First-principles data

Task: estimate the r2SCAN result for alpha-quartz silica.
Answer: calculated bandgap 6.59 eV
In experiments on it, the band gap is 9.0 eV (quartz, approximate).

Task: estimate the PBE result for HfGeSi2O8 [P2/m].
Answer: cell volume per atom 9.6 Å³ per atom

Q: What does r2SCAN+D3(BJ) give for S [P3221] (-3% uniaxial strain along [1-100])?
A: The calculated smallest direct gap is 2.269 eV.

Q: What does AM05 give for cubic BaZrO3 [Pm-3m] (+1.5% biaxial strain in the (001) plane)?
A: The cell volume per atom is 15.0 Å³ per atom.
Experimentally, unstrained BaZrO3 (Pm-3m) has a volume of 14.73 Å³/atom (diffraction).